[HSE] Ag2MgSe4Si (Pc): calculated direct gap E_g^dir = 2.37 eV
[HSE] Ag2SnSeS2 (Cmc21): calculated direct gap E_g^dir = 1.14 eV, theoretical density = 5.10 g/cc, energy above the lowest-energy combination of other phases = 1 meV per atom
[HSE] inverse spinel Mg2SnO4 (Imma): calculated direct gap E_g^dir = 4.48 eV, calculated band gap with SOC = 4.48 eV
[HSE] Sr2InNbO6 (P21/c): calculated direct gap E_g^dir = 5.44 eV
[HSE] Ag2HgSiTe4 (I-42m): calculated direct gap E_g^dir = 0.68 eV
[HSE] BaPo (Fm-3m): calculated direct gap E_g^dir = 2.59 eV, calculated band gap with SOC = 1.31 eV
[r²SCAN] F3Mg3N (Pm-3m): calculated direct gap E_g^dir = 4.47 eV
[HSE] RuSeTe (P213): calculated direct gap E_g^dir = 1.37 eV
[HSE06+D3] cadmium hydroxychloride (P63mc): calculated direct gap E_g^dir = 4.09 eV, theoretical density = 4.68 g/cc, energy above the lowest-energy combination of other phases = -33 meV per atom
[HSE] Mo2SiO8 (P2/c): calculated direct gap E_g^dir = 4.19 eV, theoretical density = 5.02 g/cc, energy above the lowest-energy combination of other phases = 196 meV per atom
[HSE] In2Ga4O9 (P-3c1): calculated direct gap E_g^dir = 3.78 eV
[HSE] CaO6SiTe (P312): calculated direct gap E_g^dir = 5.74 eV
[HSE] AuK5P2 (P63/mmc): calculated direct gap E_g^dir = 1.21 eV
[r²SCAN] BF5Mg (C2/c): calculated direct gap E_g^dir = 8.53 eV
[HSE06+D3] germanium ditelluride (I-42d): calculated direct gap E_g^dir = 1.00 eV, calculated band gap with SOC = 0.10 eV, theoretical density = 5.86 g/cc, energy above the lowest-energy combination of other phases = 53 meV per atom; vs experiment: GeTe2 (phase not stated): optical gap = 0.84 eV (film, annealed at 60 °C, partly crystallised, Tauc plot)
[HSE] Al2GeSe (Pna21): calculated direct gap E_g^dir = 2.15 eV
[HSE] As2GeO5 (Pnma): calculated direct gap E_g^dir = 3.40 eV, calculated band gap with SOC = 2.86 eV
[HSE] AsInS (Pnma): calculated direct gap E_g^dir = 1.61 eV
[HSE] Gd3O6Sc (Cmc21): calculated direct gap E_g^dir = 5.23 eV
[HSE] wurtzite-stannite Cu2ZnGeS4 (Pmn21): calculated direct gap E_g^dir = 1.80 eV, calculated band gap with SOC = 1.80 eV; vs experiment: smallest direct gap = 2.38 eV (300 K, electrolyte electroreflectance), band gap = 2.2 eV (orthorhombic)
[HSE] La2MgMnO6 (R-3): calculated direct gap E_g^dir = 4.22 eV
[r2SCANh] Ag2InGaO4 (P-3m1): calculated direct gap E_g^dir = 2.58 eV, calculated band gap with SOC = 1.62 eV, theoretical density = 7.28 g/cc, energy above the lowest-energy combination of other phases = 50 meV per atom
[HSE] BiS3Sc (R3c): calculated direct gap E_g^dir = 2.48 eV, calculated band gap with SOC = 1.64 eV, theoretical density = 4.85 g/cc, energy above the lowest-energy combination of other phases = 40 meV per atom
[HSE] Ag2In2GeS6 (Cc): calculated direct gap E_g^dir = 2.07 eV; vs experiment: optical gap = 2.0 eV (single crystal, 200 K)